DFT results

Within DD-r2SCANH with spin-orbit coupling, BaZnAsF (P4/nmm) is found to have a calculated E_gap of 1.21 eV. Within r2SCAN+U, defect pyrochlore RbNiCrF₆ (Imma) is found to have a shear elastic modulus of 34 GPa and a Young modulus of 85 GPa. copper(I) orthovanadate (Cm) (nonmagnetic calculation) was studied in r2SCAN+U, where its mass per unit volume equals 5.51 g/cm^3. Within HSE, Pb₃TiO₅ (P2₁) is found to have a calculated smallest direct band-gap energy E_g,dir of 3.81 eV. Within Meep, on r2SCAN+rVV10 with the gap of HSE06, chalcopyrite AgAlS2 (I-42d) is found to have a wire-grid extinction ratio (ER) at λ = 193 nm of 36.5 dB and a transmittance of the wire-grid polariser at a wavelength of 193 nm of 22 %. Within phonons at Γ and the response to a field (r2SCAN+rVV10), MgCdZn2Te4 (I-4) (temperature: 300, bands: hse06, carriers: electrons, doping: 19) is found to have a total (electronic + ionic) dielectric constant passed to AMSET of 9.5 and an effective polar-mode energy E_po of 25 meV. Ti₃GeN₂ (P6₃/mmc) was studied in r²SCAN, where its mass per unit volume equals 5.83 g/cm^3, its energy above the convex hull of competing phases equals 22 meV atom⁻¹, its cohesive energy per atom equals 6.08 eV atom⁻¹ and its DOS at E_F equals 0.42 per eV per atom. Within r²SCAN, MgPt₅Be₄ (P4/mmm) is found to have a shear elastic modulus of 99 GPa and a Young modulus of 255 GPa. Zr₃C₂N (P-3m1) was studied in r²SCAN, where its B_0 equals 240 GPa. Tm₄Mo₄O₁₁ (Pbam) was studied in r2SCANh (remark: 4f moments left out), where its net magnetic moment μ equals 0.00 Bohr magnetons per atom. Within r2SCAN+rVV10, with independent particles, NaLa₃Te₄ (I4/mmm) is found to have an imaginary refractive index k of the film at 365 nm of 0.86 and a real part of the film's complex refractive index at 365 nm of 3.10. LaPtGe (I4₁md) was studied in r²SCAN, where its net magnetic moment μ equals 0.00 Bohr magnetons per atom. Within B3LYP, InPS4 (I-4) is found to have a high-frequency relative permittivity of 4.63, a frequency of the lowest Γ-point optical mode of 78 cm⁻¹ and a frequency of the highest optical mode at the Γ point (LO–TO splitting included) of 561 cm⁻¹. Experiment gives ZnSO4 (Pnma) a volume of 11.55 Å³/atom (diffraction). Within r²SCAN, zinkosite (zinc(II) sulfate) is found to have a cell volume per atom of 11.4 Å³ per atom. TaNiPt₂ (I4/mmm) was studied in r²SCAN, where its mass per unit volume equals 18.08 g/cm^3, its energy above the convex hull of competing phases equals 13 meV atom⁻¹, its cohesive energy per atom equals 6.65 eV atom⁻¹ and its DOS at E_F equals 0.39 per eV per atom. The (11-20) facet of Cd₄TeSe₃ (R3m) was studied in r2SCAN+rVV10, where its ionisation energy equals 5.76 eV. Pd₅SnP (P4/mmm) was studied in r²SCAN, where its cell volume per atom equals 15.6 Å³ per atom. The (113) facet of Au₄Pb₃ (Cmcm) was studied in r²SCAN, where its surface formation energy equals 0.42 J/m^2. MgTi₃N₄ (Cmmm) was studied in r²SCAN, where its current spin polarization P (majority minus minority) equals 0.00 %, its lowest plasma frequency ω_p along any direction equals 4.98 eV, its ω_p (maximum over directions) equals 5.12 eV, its ρ_0λ equals 11.1 10⁻¹⁶ Ω m², its ρλ along the best axis equals 10.9 10⁻¹⁶ Ω m² and its ρ × λ (worst-case axis) equals 11.4 10⁻¹⁶ Ω m². The (105) surface of Th5GeSe4 (Immm) was studied in r²SCAN, where its surface formation energy equals 0.72 J/m^2. CaPb₃Se₄ (Cmmm) was studied in r2SCAN+rVV10, where its B_0 equals 54 GPa. NaCa3MgFeSi4O14 (P1) was studied in r2SCAN+U, with HSE06's ε∞, where its maximum longitudinal piezoelectric voltage coefficient equals 126.1 mV m/N and its (e31,f²/ε)_max equals 5.0 GPa. In the lab, Li7SbO6 (R3) shows a volume of 9.05 Å³/atom (diffraction). Li7SbO6 (R3) was studied in r2SCANh, where its cell volume per atom equals 9.1 Å³ per atom. NbNiSi (Pnma) (spin-orbit: if heavy) was studied in anisotropic Eliashberg theory in r2SCAN, where its T_c (anisotropic Eliashberg, r2SCAN, any SOC correction included) equals 1.4 K. Within r2SCAN+U, Zn3Mn3(AsO4)4 (P21/c) is found to have a largest site-resolved magnetic moment of 4.18 μB, a volume magnetization μ_0M of 0.00 T and a min(E_non-FM) − E_FM of -6 meV per magnetic atom. Within an independent-particle absorption spectrum (r2SCAN, shifted to HSE06's gap), Sr3TiO5 (I4/mcm) is found to have an independent-particle birefringence Δn in the long-wavelength limit of 0.037, a polarization anisotropy of the absorption onset of 0.13 eV, an index of refraction n(λ → ∞) at the independent-particle level of 1.89, an ε_∞ (IPA) of 3.58, an α at λ = 589 nm of 0.00 per μm and a birefringence at 589 nm (if below the direct band gap) of 0.041. Pr₃Ni₂B₂N₃ (I4/mmm) was studied in r²SCAN, where its B_0 equals 160 GPa. Zr₆Co₂N (P2₁/c) was studied in r²SCAN, where its cell volume per atom equals 18.0 Å³ per atom. Within r²SCAN, ScTe₅ (P-1) (temperature: 300, grain: 50) is found to have a lattice thermal conductivity along [001] at 300 K obtained by solving the BTE with r2SCAN force constants of 0.57 W/m·K and a ratio of polycrystalline to single-crystal lattice thermal conductivity for 50 nm grains at 300 K in r2SCAN of 81.6 %. Within r2SCAN+rVV10, BaCdSe₂ (Pnma) is found to have a mass per unit volume of 5.73 g/cm^3, an energy above the convex hull of competing phases of 22 meV atom⁻¹ and a cohesive energy per atom of 3.80 eV atom⁻¹. The (102) facet of PtInGe (P4/nmm) was studied in r²SCAN, where its work function Φ equals 4.60 eV. Within r²SCAN, the (100) facet of rock-salt scandium(III) nitride is found to have a surface formation energy of 1.36 J/m^2.